Calculated properties

When SiP2O7 (P21/c) is measured, the volume is 10.88 Å³/atom (diffraction).
Task: estimate the MACE-MPA-0+D3(BJ) (machine-learned potential) result for silicon pyrophosphate (#176) (started as P63).
Answer: atomic volume 12 Å³ per atom

Task: estimate the revPBE result for a freestanding sheet of ordered Hg0.5Zn0.5Cl2 (+0.75% uniaxial strain in its plane, at right angles to a shortest lattice vector).
Answer: calculated min. direct gap 2.550 eV